First-principles data

| Compound | Symmetry | System | Functional | Remark | Result | measured |
|---|---|---|---|---|---|---|
| rhombohedral ordered InTe0.25Se0.25S0.5 | R3m, rhombohedral | - | PBE+D3(BJ) | - | lattice constant a 4.035 Å; lattice constant c 49.42 Å | - |
| zinc-blende InSb | F-43m | - | r²SCAN | - | energy of formation -0.24 eV/atom | formation enthalpy -30.5 kJ/mol, or -0.158 eV/atom |
| trigonal ordered Ge2.5Si0.5C | P3m1, trigonal | - | PBEsol | - | density of states within about 0.4 eV of the Fermi level 0.134 states/eV per atom | - |
| trigonal As1 Ga3 Sb2 | P3m1, trigonal | (11-20) face, film thickness 6.4 Å | PBEsol | doubtful: it includes the strain energy of another functional's geometry | surface energy 0.61 J/m2 | - |
| MgCl2 | - | sheet | SevenNet-0 (machine-learned potential) | - | mean in-plane Young's modulus of the sheet 22.73 N/m | - |
| Ta2O5 | Pmmn | (010) surface, 19.7 Å film | PBE | - | theoretical band gap 1.07 eV | bulk Ta2O5 (phase not stated): band gap 3.9 eV |
| hexagonal Ir1 Ru1 | P-6m2, hexagonal | (11-20) face, film thickness 9.6 Å | rVV10 | - | density of states within about 0.2 eV of the Fermi level 1.415 states/eV per atom | - |
| zincospiroffite (Zn2Te3O8) | - | - | HSE06@PBE | - | theoretical smallest direct gap 4.828 eV | - |
| orthorhombic Ge2 Hf1 O8 Sn1 | C222, orthorhombic | - | MACE-MPA-0 (machine-learned potential) | - | energy of formation -2.18 eV/atom | - |
| delafossite CuInO2 | R-3m, rhombohedral | point defect Si(In), substituted fraction x = 1/7 | PBEsol | - | theoretical gap between filled and empty levels 0.000 eV | - |
| orthorhombic NiGe | - | - | PBEsol | - | volume 13.1 Å³/atom | volume 13.40 Å³/atom (diffraction) |
| rhombohedral Ga2 N1 P1 | R3m, rhombohedral | (11-20) face, film thickness 7.0 Å | r²SCAN | - | surface energy 0.57 J/m2 | - |
| tetragonal Lu1 N2 Y1 | P4/mmm, tetragonal | - | LDA | - | energy of mixing from YN and LuN in the Fm-3m structure 19.77 meV/atom | - |
| rhombohedral ordered InTe0.125S0.125Se0.75 | R3m, rhombohedral | point defect As(Se) (site 1 of 2), substituted fraction x = 1/12 | r²SCAN+D3(BJ) | - | theoretical widest gap near the Fermi level 0.524 eV; theoretical gap between filled and empty levels 0.000 eV | - |
| monoclinic ordered GeS0.5Te0.25Se0.25 | Pm, monoclinic | neutral point defect Ge(Se), 32-atom simulation cell | rVV10 | - | theoretical widest gap near the Fermi level 0.322 eV; theoretical gap between filled and empty levels 0.000 eV | - |
| Fe2STe | P21/m | - | PBE+D3(BJ) | doubtful | lattice constant a 6.530 Å; lattice constant b 3.636 Å; lattice constant c 7.117 Å; density 5.975 g/cm³; mean distance to the nearest neighbour 2.261 Å; β of the conventional cell 116.8 ° | - |
| orthorhombic As1 Zn1 | Pbca, orthorhombic | (1 0 0) face, film thickness 8.6 Å | SCAN | - | theoretical band gap 1.00 eV | bulk As1 Zn1 (Pbca): band gap 0.9 eV (diffuse reflectance) |
| wurtzite AlN | P63mc | (10-10) surface, 10.8 Å film | PBEsol | - | ionization energy 5.71 eV | AlN (P63mc): ionisation energy 9.5 eV (air-exposed epitaxial film, unchanged after sputter and anneal, synchrotron ARUPS) |
| orthorhombic ordered Sn0.5Si0.25Ge0.25 | Imm2, orthorhombic | (1 1 0) face, 12.4-Å-thick slab passivated with hydrogen | WC | - | electron affinity 3.96 eV | - |
| tetragonal C1 Hf1 N1 Ti1 | P4/mmm, tetragonal | - | PET-OMat-S (machine-learned potential) | - | lowest optical phonon at the zone centre (negative if imaginary) 224.8 cm⁻¹ | - |
| Zn4S3Se | P3m1 | (11-20) surface, 9.6 Å film | PET-OMat-S+D3(BJ) (machine-learned potential) | - | surface energy 0.58 J/m2 | - |
| tetragonal ordered Na0.5Li0.5Cl | P4/mmm, tetragonal | - | PBEsol | - | density 2.151 g/cm³; mean distance to the nearest neighbour 2.689 Å; mean distance from Li to its 6 nearest neighbours 2.690 Å; mean distance from Na to its 6 nearest neighbours 2.690 Å | - |
| monoclinic As2 Ge3 P4 Si3 | Cm, monoclinic | 2D sheet, 2 monolayers | PBE+D3(BJ) | doubtful | ionization energy 4.96 eV | - |
| trigonal Al1 Ga1 N1 P1 | P3m1, trigonal | point defect O(N) (next to 4 Ga), doped with 12.5% oxygen and biaxially strained by +0.8% in the (0001) plane | LDA | - | theoretical gap between filled and empty levels 0.000 eV | - |